{"formula": "Hf2GaSb3", "sg": "P-4m2", "xc": "DFT-r2SCAN", "formation enthalpy [eV atom⁻¹]": -0.51}
{"formula": "SrThSb", "sg": "I4/mmm", "xc": "r²SCAN+rVV10", "formation enthalpy [eV atom⁻¹]": -0.90}
{"formula": "UTaO5F", "sg": "P-1", "xc": "r²SCAN+rVV10", "formation enthalpy [eV atom⁻¹]": -3.24}
{"formula": "BaMo4P4", "sg": "Cmmm", "xc": "DFT-PBE", "formation enthalpy [eV atom⁻¹]": -0.49}
{"formula": "Ac3Au2Si2", "sg": "Immm", "xc": "DFT-r2SCAN", "formation enthalpy [eV atom⁻¹]": -0.80}
{"formula": "dolomite-type BaTi(BO3)2", "xc": "r²SCAN+rVV10", "formation enthalpy [eV atom⁻¹]": -3.10}
{"formula": "Ge1 O27 Sr9 Ti8", "sg": "R-3, #148", "xc": "DFT-r2SCAN", "formation enthalpy [eV atom⁻¹]": -3.35}
{"formula": "H26 Mg7 Sr6", "sg": "C2/m, #12", "xc": "DFT-r2SCAN", "formation enthalpy [eV atom⁻¹]": -0.47}
{"formula": "MgRh6As4", "sg": "P-6m2", "xc": "DFT-r2SCAN", "formation enthalpy [eV atom⁻¹]": -0.57}
{"formula": "La1 Pd5", "sg": "P6/mmm, #191", "xc": "DFT-r2SCAN", "formation enthalpy [eV atom⁻¹]": -0.59}
{"formula": "F4 Li1 O2 Tc1", "sg": "P-421m, #113", "xc": "HSE06+D3", "formation enthalpy [eV atom⁻¹]": -2.05}
{"formula": "HfCl2", "sg": "R-3m", "xc": "HSE06+D3", "formation enthalpy [eV atom⁻¹]": -1.79}
{"formula": "Nb1 Sb1 Si1", "sg": "Pnma, #62", "xc": "DFT-r2SCAN", "formation enthalpy [eV atom⁻¹]": -0.39}
{"formula": "La3Lu5Ni8", "sg": "Pm-3m", "xc": "DFT-r2SCAN", "formation enthalpy [eV atom⁻¹]": -0.28}
{"formula": "Pb1 Ru2 Th2", "sg": "P4/mbm, #127", "xc": "DFT-r2SCAN", "formation enthalpy [eV atom⁻¹]": -0.44}
{"formula": "Cs2Pt3Pb5", "sg": "P6/mmm", "xc": "DFT-r2SCAN", "formation enthalpy [eV atom⁻¹]": -0.23}
{"formula": "Li4 S4 Sn1", "sg": "I222, #23", "xc": "r²SCAN+rVV10", "formation enthalpy [eV atom⁻¹]": -1.15}
{"formula": "Ca3NiCu2", "sg": "C2/c", "xc": "DFT-r2SCAN", "formation enthalpy [eV atom⁻¹]": -0.10}
{"formula": "F1 O1 Y1", "sg": "P-43m, #215", "xc": "DFT-r2SCAN", "formation enthalpy [eV atom⁻¹]": -4.18, "measured": "F1 O1 Y1 (R-3m): formation enthalpy = -1235 kJ/mol, or -4.266 eV/atom (powder, 298 K, oxide melt drop solution calorimetry)"}
{"formula": "Na1 O6 Te1 V1", "sg": "R3, #146", "xc": "r²SCAN+U", "formation enthalpy [eV atom⁻¹]": -1.67}
{"formula": "MgInCl3", "sg": "Pnma", "xc": "r²SCAN+rVV10", "formation enthalpy [eV atom⁻¹]": -1.71}
{"formula": "La1 O4 Sb1 Th2", "sg": "P4/mmm, #123", "xc": "DFT-PBE", "formation enthalpy [eV atom⁻¹]": -3.14}
{"formula": "Ca1 F6 Sn2", "sg": "P-1, #2", "xc": "r²SCAN+rVV10", "formation enthalpy [eV atom⁻¹]": -3.06}
{"formula": "NaBiNi2O6", "sg": "P312", "xc": "DFT-r2SCAN", "formation enthalpy [eV atom⁻¹]": -1.11}